First-principles data

TaNbSnO₆ (Cm) | DFT-PBEsol | mean atomic volume: 14.4 Å3/atom
Ti₄Ga₃ (Cmmm) | DFT-PBEsol | mean atomic volume: 15.3 Å3/atom
Fe2P2O7 (P21/c) | DFT-HSE06 | mean atomic volume: 11.3 Å3/atom [observed: volume = 10.37 Å³/atom (296 K, diffraction)]
MnPd₂Al₄ (C2/m) | PET-OMat-S (machine-learned potential) | mean atomic volume: 15.2 Å3/atom
Y₅GaGe₃ (Cm) | DFT-PBEsol | mean atomic volume: 23.2 Å3/atom
UTcC₂ (Pnma) | r2SCAN+D3(BJ) | mean atomic volume: 12.0 Å3/atom
ScHf₄N₄ (I4/m) | PET-OMat-S (machine-learned potential) | mean atomic volume: 13.0 Å3/atom
Ta₂Se₈ICl (P1) | rev-vdW-DF2 | mean atomic volume: 25.6 Å3/atom
Sn₂Ge₅Si (P1) | DFT-r2SCAN | mean atomic volume: 25.4 Å3/atom
Ir8Cu2Al5Ga (Amm2) | PET-OMAD-S (machine-learned potential) | mean atomic volume: 13.2 Å3/atom
CoAg₂Cu₂ (I4/mmm) | MACE-MPA-0 (machine-learned potential) | mean atomic volume: 14.3 Å3/atom
geikielite (magnesium titanate) (R-3) | vdW-DF3-opt1 | mean atomic volume: 10.2 Å3/atom [observed: volume = 10.26 Å³/atom (diffraction)]
Mg₆SeS₂Te₃ (P31m) | r2SCAN-L | mean atomic volume: 28.0 Å3/atom
TiRu₂FeC (C2/m) | DFT-r2SCAN | mean atomic volume: 12.0 Å3/atom
CrMoRu₆Al₄ (Amm2) | OFR2 | mean atomic volume: 13.4 Å3/atom
Cd₃HgSeTe₃ (Cm) | r2SCAN+rVV10 | mean atomic volume: 33.1 Å3/atom
CdSb₂ (P-3m1) | PET-MAD-S 1.6 (machine-learned potential) | mean atomic volume: 28.0 Å3/atom
ZrTi₅NbBi (Amm2) | DFT-r2SCAN | mean atomic volume: 18.8 Å3/atom
HgZn₂S₂Te (Imm2) | Stillinger-Weber (force field) | mean atomic volume: 24.2 Å3/atom
Pt₂Ag₅ (C2/m) | MACE-MPA-0 (machine-learned potential) | mean atomic volume: 17.1 Å3/atom
Sc₅C (R-3m) | MACE-MPA-0 (machine-learned potential) | mean atomic volume: 21.2 Å3/atom
IrRhZnAl (F-43m) | r2SCAN+SOC | mean atomic volume: 13.3 Å3/atom
Co₂Ni₃As₂ (Ibam) | DFT-PBEsol | mean atomic volume: 11.4 Å3/atom
Sn2Ge4TeS5 (Pm) | MACE-MPA-0 (machine-learned potential) (remark: doubtful: it relaxed to a cell whose proportions differ from the given one's by over 8%) | mean atomic volume: 25.8 Å3/atom